Computed values

1. MnCo3 (P4/mmm), -2% biaxial strain in the (001) plane: PBE DOS near EF (about ±0.2 eV) 0.973 states/eV per atom, average Fermi velocity 2.448 10⁵ m/s, spin polarisation in the vicinity of the Fermi level -38.50 %, maximum local spin moment 3.154 μ_B, strain energy 5.030 meV/atom, average of the two in-plane principal stresses (tension taken as positive) -3.603 GPa [measured: unstrained Co0.75Mn0.25 (alloy, Fm-3m): ordered moment = 0.6 μB (for Co, average moment)]
2. Bi2Te2Se, 2D slab: PBE+rVV10L directional harmonic mean hole mass ⟨1/mh*⟩⁻¹ 0.349 m₀
3. CoRuAl2 (P4/mmm): PET-OMat-S (machine-learned potential) compression modulus 180 GPa
4. potassium lanthanum zirconium oxide KLaZr2O6 (#38): PBEsol (remark: doubtful) average electron effective mass 0.76 m₀
5. HfTi2VO8 (Pm), +2.4% uniaxial strain along [100], other dimensions held: BLYP magnetization M 0.1 Bohr magnetons per atom
6. barium aluminum tantalum oxide Ba2AlTaO6 (#225), initial symmetry R-3: LDA compression modulus 191 GPa
7. NaZnP (P4/nmm), +1.5% uniaxial strain along [001]: PBEsol average Poisson strain -0.264 %
8. GaBN2 (#187): HSE06 computed Eg (direct) 3.652 eV
9. In5SbSe9, sheet: LAK computed bandgap 0.8 eV
10. In5P4As (#82): PBEsol atomic volume 26 Å³/atom
11. magnesium mercury sulfide MgHgS2 (#160), -3% (0001) biaxial strain: HSE06@PBE computed Eg (direct) 1.714 eV
12. Si3CGe2 (#8), +2% (010) biaxial strain: r2SCAN DOS near EF (about ±0.4 eV) 0.128 states/eV per atom